Simulation summary

* Cu2Sb-type MnAlGe [P4/nmm, tetragonal]: a learned potential, quasi-harmonic to first order, on a structure that the potential relaxed and DFT didn't coefficient of linear thermal expansion parallel to c at 300 K (machine learning force field) 9.9 ×10⁻⁶ K⁻¹
* KReO₄ [I4₁/a, tetragonal]: r2SCAN+rVV10 average volume per atom 16.3 Å³ per atom [expt.: volume 16.92 Å³/atom (diffraction)]
* Lu5NiPb3 [P63/mcm]: r²SCAN heat of formation -0.55 eV per atom
* Lu₃AlO₆ [R-3, rhombohedral]: Meep, on r2SCAN with the gap of HSE06 efficiency of one zone of a flat lens at a wavelength of 365 nm 49.4 %
* PbHgSe [Cmme, orthorhombic], wavelength: 555, thickness: 200: r2SCAN, from the optical spectrum conduction-electron plasma energy 3.21 eV
* Sr₃CaO₄ [Pm-3m, cubic]: PBEsol, with the gap widened to HSE06's ε_∞ (scissor-corrected to the HSE06 gap) 3.4, static relative permittivity ε_r with the bandgap opened to match HSE06 190.4
* GeSiS₄ [I-4, tetragonal]: strained cells' levels (r2SCAN, without spin-orbit coupling) CBM deformation potential E_def 0.7 eV
* Mg₃Se₂S [Cmc2₁, orthorhombic]: HSE high-frequency dielectric constant ε_∞ 4.05, min. optical phonon freq. (Γ point) 67 1/cm, frequency of the highest optical mode at the Γ point (LO–TO splitting included) 389 1/cm
* Ba₂Sn₃O₈ [C2/m, monoclinic]: r2SCAN0 calculated minimum direct band gap 5.63 eV, density 6.10 g/cm³, decomposition energy (negative if stable) 60 meV atom⁻¹
* AgAlSeS [I2₁2₁2₁, orthorhombic]: r2SCAN+rVV10 magnetization M 0.00 μB/atom
* NiCr₂S₄ [C2/m, monoclinic]: r²SCAN maximum on-site magnetic moment 2.62 μ_B, magnetic polarization J 0.00 T [expt.: ordered moment 1.57 μB (for Cr, 1.8 K, powder neutron diffraction)]
* Sc₅Sb₄S [I4/m, tetragonal], spin-orbit: if heavy: Ziman's formula (on r2SCAN's electron-phonon coupling, with PBEsol's spin-orbit correction) (1/ρ)(dρ/dT) of the phonon-limited resistivity at 300 K in r2SCAN with any SOC correction 0.359 % per K
* SrSi₆N₈ [Imm2, orthorhombic]: r²SCAN density 3.48 g/cm³, decomposition energy (negative if stable) -4 meV atom⁻¹, crystal binding energy relative to isolated atoms 5.83 eV per atom
* chalcopyrite BeSiAs2 [I-42d]: r2SCAN+rVV10 shear elastic modulus 64 GPa, elastic modulus (E) 154 GPa
* Pd₃Al₂ [I4/mmm, tetragonal]: r²SCAN density 8.67 g/cm³, decomposition energy (negative if stable) 18 meV atom⁻¹, crystal binding energy relative to isolated atoms 4.75 eV per atom, density of states at the Fermi level 0.30 per eV per atom
* (010)-oriented SiSeS surface [Ima2, orthorhombic]: r2SCAN+rVV10 surface energy γ 0.11 J/m²
* NbPt₆Ga [Fm-3m, cubic]: r²SCAN density 18.06 g/cm³, decomposition energy (negative if stable) 62 meV atom⁻¹, crystal binding energy relative to isolated atoms 5.97 eV per atom, density of states at the Fermi level 0.30 per eV per atom
* quadruple perovskite NdCu₃Fe₄O₁₂, gap: HSE06, wavelength: 248, period: 100, width: 30, height: 100: Meep, on r2SCAN+U with the gap of HSE06 extinction ratio of the wire grid at 248 nm 29.4 dB, transmittance of the wire-grid polariser at a wavelength of 248 nm 54 %
* ZnAlSbTe [R3m, rhombohedral], element: Zn: r2SCAN, harmonic square root of the one-axis MSD of zinc atoms at 298 K calculated with the r²SCAN functional 0.122 Å
* Zn₂Ge₃O₈ [P4₃32, cubic]: r²SCAN κ_L along the highest-κ direction at 300 K (r2SCAN, BTE) 10.96 W/m·K
* CoNiAs₂ [P-3m1, trigonal]: r²SCAN heat of formation -0.23 eV per atom
* ε-InSe: r2SCAN+rVV10 density 5.47 g/cm³, decomposition energy (negative if stable) -42 meV atom⁻¹, crystal binding energy relative to isolated atoms 3.33 eV per atom [expt.: InSe (rhombohedral, R3m): density 5.59 g/cm³]
* Sc₂TeI₂ [R-3m, rhombohedral]: r2SCAN+rVV10, from the Fermi surface average plasma frequency 2.96 eV
* LiNiTiO4 [Imma], temperature: 300: r2SCAN+U (remark: without scattering by spins) largest principal value of the r2SCAN+U BTE lattice thermal conductivity tensor at 300 K 9.82 W/m·K, average lattice thermal conductivity of the isotopically pure crystal at 300 K (BTE, r2SCAN+U) 6.99 W/m·K, lattice thermal conductivity along the a axis at 300 K from the Boltzmann transport equation with r2SCAN+U 6.70 W/m·K, lattice contribution to the thermal conductivity along b at 300 K (Peierls–Boltzmann equation, r2SCAN with a Hubbard U correction) 9.82 W/m·K, c-axis lattice thermal conductivity at 300 K from the Boltzmann transport equation with r2SCAN+U 4.25 W/m·K
* L10 CrPt [P4/mmm]: r²SCAN width of the spectral range with hyperbolic behavior 0.00 eV, C* 10, color coordinate L* 80, a* (+ red, − green) -4, color coordinate b* -9, lowest plasma energy ħω_p over all polarisations 4.80 eV
* CdBe₂Se₃ [Fdd2, orthorhombic]: perturbation theory (r2SCAN) optical dielectric constant (AMSET input) 6.0
* Fe₉Co₂ [C2/m, monoclinic]: r²SCAN average volume per atom 11.6 Å³ per atom
* CaRh2O4 [Pnma]: r²SCAN lattice thermal conductivity along the a axis at 300 K from the Boltzmann transport equation with r2SCAN 7.53 W/m·K, phonon thermal conductivity along b at 300 K from r²SCAN Boltzmann transport calculations 25.89 W/m·K, κ_L along c at 300 K (r2SCAN-BTE) 10.64 W/m·K, Λ_50 at 300 K (phonon BTE, r2SCAN) 46.6 nm, average lattice thermal conductivity κ_L at 300 K without isotope scattering (Boltzmann transport equation, r2SCAN) 14.79 W/m·K, four-phonon contribution to the total scattering rate of heat-carrying phonons at 300 K (BTE, r2SCAN) 19.2 %
* SrMnPF [P4/nmm, tetragonal], wavelength: 179: HSE06 with independent particles α at 179 nm based on the HSE06 electronic structure 84.52 per μm, ion-clamped IPA dielectric constant computed on HSE06 bands 6.09
* Al₂VO₅ [Cmcm, orthorhombic]: derived from Berry phases for the Born charges (r2SCAN+U) largest principal value of Z*(V) 6.09 e
* Ca₂In₂Te₅ [P-3m1, trigonal]: Boltzmann equation in r2SCAN+rVV10 relative coherence contribution to the lattice thermal conductivity at 300 K (BTE, r2SCAN) 2.25 %, max/min LTC anisotropy at 300 K (DFT-r2SCAN + BTE) 4.56, r2SCAN BTE phonon thermal conductivity κ_ph in the direction of poorest heat conduction at 300 K 0.91 W/m·K, mean relative phonon linewidth at 300 K (BTE, r2SCAN) 1.48 %, directionally averaged κ_L at 300 K (r2SCAN, with vdW corrections for layers and chains) 3.07 W/m·K
* SrCaTi₂Ge₂O₁₀ [P2₁, monoclinic]: r²SCAN κ_L along the highest-κ direction at 300 K (r2SCAN, BTE) 3.72 W/m·K